SrRhZn (#129) / r²SCAN+rVV10 / cell volume per atom 22 Å³/atom
LaCoO3 (Pnma) / r²SCAN+U / cell volume per atom 12 Å³/atom; vs experiment: LaCoO3 (Pm-3m): volume = 11.15 Å³/atom (diffraction)
W$_{3}$Cl$_{2}$F$_{14}$ (#2) / r²SCAN+rVV10 / cell volume per atom 17 Å³/atom
LiCuO$_{2}$ (#2) / r²SCAN+U+rVV10 / cell volume per atom 10 Å³/atom
Rb$_{3}$BAs$_{2}$ (#71) / r²SCAN+rVV10 / cell volume per atom 34 Å³/atom; vs experiment: Rb3BAs2 (C2/c): volume = 34.62 Å³/atom (diffraction)
Sc4TaN4 (P3m1) / DFT-r2SCAN / cell volume per atom 12 Å³/atom
Mg$_{4}$Ti$_{3}$O$_{10}$ (#5) / DFT-r2SCAN / cell volume per atom 11 Å³/atom
stishovite (silicon(IV) oxide) (#136) / DFT-r2SCAN / cell volume per atom 8 Å³/atom; vs experiment: volume = 7.75 Å³/atom (diffraction)